We ran LAK on FeNi in P4/mmm (on the lattice of FePt) and found that its DOS within ~0.2 eV of EF is 0.927 states/eV per atom, its spin polarization near the Fermi level is -70.78 % and its largest atomic spin magnetic moment is 3.318 μB. Experimentally, unstrained Fe0.5Ni0.5 (alloy, Fm-3m) has an ordered moment of 2.6 μB (for Fe, neutron diffraction and magnetometry).

When CdSnO3 (cadmium metastannate) in C2/m is calculated with DFT-LDA (remark: doubtful: it relaxed to a cell whose proportions differ from the given one's by over 8%), the mean atomic volume is 13.3 Å^3/atom.

We ran HSE06@PBE on Hf3SnO8 in Pmm2 and found that its calculated band gap is 4.46 eV.

We ran r2SCAN meta-GGA on HfZrTi2Se8 in C222 and found that its mean atomic volume is 25.0 Å^3/atom.

We ran DFT (PBEsol) on δ-niobium(III) nitride (on the lattice of ZrN) and found that its νH is 0.291, its polycrystalline longitudinal sound velocity is 6.460 km/s, its speed of sound (shear waves, polycrystal) is 3.506 km/s and its Debye temperature from elastic constants is 511.5 K. Measurements on unstrained NbN (Fm-3m) find a Poisson's ratio of 0.26 (sound velocity) and a Debye temperature of 363 K (calorimetric, heat capacity). Measurements on unstrained NbN (hexagonal epsilon-NbN, P63/mmc) find a longitudinal speed of sound of 8.77 km/s (ceramic, 300 K, ultrasonic interferometry) and a transverse speed of sound of 4.91 km/s (ceramic, 300 K, ultrasonic interferometry).

When ordered Cd0.5Zn0.5O in R3m is calculated with PET-MAD-S 1.6+D3(BJ) (machine-learned potential), the minimum optical phonon frequency ω_min at the Γ point (imaginary modes negative) is 29.96 cm-1.

When Si3GeSn2 in Imm2 (-2% uniaxial strain along [010]) is calculated with GFN1-xTB (tight binding), the mean atomic volume is 25.3 Å^3/atom.

We ran r2SCAN meta-GGA on CsKMnF6 in F-43m and found that its magnetic moment per atom is 0.33 μB per atom.

When HfGeO4 in P-421m (+2.4% biaxial strain in the (001) plane, other dimensions held) is calculated with DFT (PBEsol) (remark: without LO-TO splitting), the top zone-centre optical mode is 754 cm-1.

We ran DFT (PBEsol) on VTaC2 in R-3m and found that its volumetric mass density is 10.72 g cm⁻³, its ⟨dNN⟩ is 2.136 angstrom, its cell parameter a is 3.051 angstrom, its lattice parameter c is 29.50 angstrom and its mean bond length between the V site and its 6 nearest neighbours is 2.104 angstrom.

When hexagonal cadmium(II) telluride (+1% biaxial strain in the (0001) plane) is calculated with DFT (PBE), the minimum optical phonon frequency ω_min at the Γ point (imaginary modes negative) is 29.03 cm-1.

We ran DFT (PBE) on MgCd2GeO4 in Amm2 and found that its E_form is -1.30 eV/atom.

When CaCH2O3Cl in C2/m (-1% biaxial strain in the (001) plane) is calculated with DFT (PBEsol), the cell parameter a is 9.676 angstrom, the cell length b is 7.184 angstrom, the lattice parameter c is 6.893 angstrom, the volumetric mass density is 2.500 g cm⁻³, the ⟨dNN⟩ is 1.407 angstrom and the minimum first-shell coordination distance d_min of O is 1.001 angstrom. Experiment gives CaCH2O3Cl (C2/m) b = 7.38 Å (single crystal, 297 K, single-crystal X-ray diffraction, on the paper's own axes).

We ran DFT (PBE) on Cd4S3Se in P3m1 (-0.5% biaxial strain in the (0001) plane) and found that its reciprocal of the direction-averaged inverse hole effective mass is 0.313 m_e, its strain energy per atom is 0.529 meV/atom and its avg. in-plane stress (+ = tension) is -0.434 GPa.

We ran Tersoff (force field) on GaN (gallium mononitride) (+2.4% biaxial strain in the (10-10) plane, other dimensions held) (remark: without LO-TO splitting) and found that its top zone-centre optical mode is 738 cm-1. In experiments on unstrained GaN (P63mc), the highest zone-centre phonon is 692 cm⁻¹ (300 K, inelastic x-ray scattering).

We ran DFT-LDA on ordered GeS0.5Se0.5 in Pmn21 and found that its CBM effective mass is 0.28 m_e.

We ran PBE+U on SrNiCr3O8 in R-3m and found that its E_form is -2.10 eV/atom.

When HfPtTe4 in P2/m is calculated with DFT-LDA (remark: doubtful: it includes the strain energy of another functional's geometry), the E_form is -0.46 eV/atom.

We ran DFT (PBE) on NbSi5C3Ge3 in P3m1 and found that its DOS within ~0.4 eV of EF is 0.296 states/eV per atom.

We ran HSE06@PBE on GaAlO3 in R32 and found that its calculated band gap is 5.85 eV. Experiment gives GaAlO3 (alloy, R-3c) a band gap of 6.45 eV (film, XPS energy-loss onset).

When In2Ga5As7 in R3m is calculated with PET-OMAD-S (machine-learned potential), the bulk elastic modulus is 60 GPa.

We ran DFT-LDA on Ge2InGaSe5 in P3m1 (remark: doubtful) and found that its DOS within ~0.2 eV of EF is 0.139 states/eV per atom.

We ran DFT (PBE) on InNbS4 in R-3m (at 10 GPa) (remark: doubtful) and found that its DOS within ~0.2 eV of EF is 0.480 states/eV per atom.

When AlTaO4 (aluminum orthotantalate) in Cm (Cm order with 50% unlike pairs) is calculated with r2SCAN meta-GGA, the mean atomic volume is 12.7 Å^3/atom. As measured, AlTaO4 (C2/m) has a volume of 11.73 Å³/atom (diffraction).